Simulation summary

Formula  Space group  System  Functional  Remark  Result  experiment
UBi2  P4/nmm  (100) surface, 11.0 Å film  PBEsol+SOC  not the ground state  density of states N(E) averaged over approximately EF ± 0.2 eV 2.085 states/eV per atom; largest on-site spin moment 1.939 μB; highest atom-resolved orbital moment mL in absolute value 3.147 μB  -
Ga7P3AsSb3  Cm  -  r2SCAN  -  calculated energy gap between occupied and unoccupied states 0.000 eV  -
cobalt phosphosulphide (010)  No. 14  13.4 Å film  r2SCAN  -  specific surface energy 1.6 J m-2  -
ordered Mg0.8Zn0.2Rh (110)  No. 123  6.5 Å film  r²SCAN+SOC  -  WF 4.4 eV  -
BaAu2ZnIn (100)  No. 119  9.0 Å film  r2SCAN  -  WF 3.3 eV  -
Nb4AlC3 MAX phase  -  -  HSE06  -  density of states N(E) averaged over approximately EF ± 0.4 eV 0.251 states/eV per atom  -
HfZrCS  No. 164  neutral V_S, 32-atom cell  HSE06  -  density of states N(E) averaged over approximately EF ± 0.4 eV 0.214 states/eV per atom  -
tantalum(IV) chloride  No. 12  Nb_Ta, 1 in 12  mBEEF  doubtful: it includes the strain energy of another functional's geometry  energy of substitution -0.2 eV  -
AgAl3  P4/nmm  (110) surface, 6.1 Å film  PBEsol  -  WF 4.5 eV  -
Nb4Pd4SiGe3  No. 6  -  PET-OMat-S (machine-learned potential)  -  atomic volume 16 Å^3/atom  -
Sr2Pb4TeSe5  No. 5  -  r2SCAN  -  ΔHf -1.2 eV per atom  -
Ga3N2P  No. 146  neutral V_N (site 2 of 2), 24-atom cell  r2SCAN  -  mean outward relaxation of the nearest neighbours around the defect -0.003 Å; max. displacement of host atoms 0.248 Å  -
Pd7Ag2 (11-20)  No. 162  9.6 Å film  SevenNet-l3i5 (machine-learned potential)  -  specific surface energy 1.3 J m-2  -
ZrS2Br2  -  neutral S_Br in a sheet, 30-atom cell, from the pure elements  HSE06  -  formation energy E_f 2.0 eV  -
zinc metasilicate  No. 160  -  HSE06  -  calculated band gap 4.0 eV  -
A15 Ta3Au  -  -  HSEsol  -  density of states N(E) averaged over approximately EF ± 0.4 eV 0.851 states/eV per atom  -
IrSbAs  -  (001) film, about 9 Å thick (on the ordered crystal's own axes), with Bi for the outermost As  vdW-DF-cx  -  density of states N(E) averaged over approximately EF ± 0.2 eV 0.478 states/eV per atom  -
SrMgPdGe2  No. 119  In_Pd, 1 in 5  PBEsol  -  energy of substitution 0.7 eV  -
Y2PTe  P63/mmc  (11-20) surface, 6.1 Å film  PBEsol  -  density of states N(E) averaged over approximately EF ± 0.2 eV 0.657 states/eV per atom  -
CaSc2Pt3 (101)  No. 123  12.4 Å film  HISS  -  WF 3.5 eV  -
MnPt4Ni5  No. 83  -  SevenNet-l3i5 (machine-learned potential)  -  frequency of the lowest Γ-point optical mode (negative values denote imaginary frequencies) 82.10 1/cm  -
SrIr2Si2 (100)  No. 139  8.2 Å film  r2SCAN  doubtful  WF 4.0 eV  -
Hf2TiPd4As4  No. 1  Sc_Hf (15-fold site), 1 in 6  r2SCAN  -  a-axis length 3.864 Å; lattice constant b 6.488 Å; c-axis length 7.663 Å; mean distance between the dopant and its 15 nearest neighbours 3.061 Å; change in average atomic volume 0.018 %  -
Hf3Au2CuAl3 (10-10)  No. 189  17.5 Å film  r²SCAN+SOC  doubtful: it includes the strain energy of another functional's geometry  specific surface energy 2.0 J m-2  -
Hf6Zn7  No. 166  -  PBEsol  -  c33 198.2 GPa; c44 56.82 GPa; νH 0.286; isotropic aggregate VP 4.156 km/s; shear sound speed (polycrystalline) 2.274 km/s; elastic Debye temperature θD 294.8 K  -
Y2RhAl8  No. 123  Zn_Al (site 3 of 3), 6.25% Zn  r2SCAN  -  a-axis length 4.261 Å; c-axis length 11.14 Å; mean distance between the dopant and its 11 nearest neighbours 2.878 Å; change in average atomic volume -0.229 %  -
Y3Pd  No. 62  -  PBEsol  -  a-axis length 6.949 Å; lattice constant b 9.551 Å; c-axis length 6.408 Å; crystallographic density Dx 5.828 g/cc; mean nearest-neighbor separation 2.816 Å; shortest interatomic contact 2.810 Å  a = 7.061, b = 9.729, c = 6.443 Å (powder X-ray diffraction, on the paper's own axes)
NiV2S4 (001)  No. 12  10.4 Å film  r2SCAN  -  specific surface energy 1.6 J m-2  -
FeIn2Se4  I-42m  -  r2SCAN  -  atomic volume 28 Å^3/atom  -
SnGeTe3  No. 46  -  LDA  -  B0 33 GPa  -
NaCl-type scandium monoselenide  -  Co_Sc, 1 in 16  r2SCAN  -  a-axis length 5.472 Å; mean distance between the dopant and its 6 nearest neighbours 2.402 Å; change in average atomic volume 0.582 %  -
MgGa2GeO6  C2/c  (010) surface, 10.4 Å film  HSEsol  -  calculated band gap 3.6 eV  -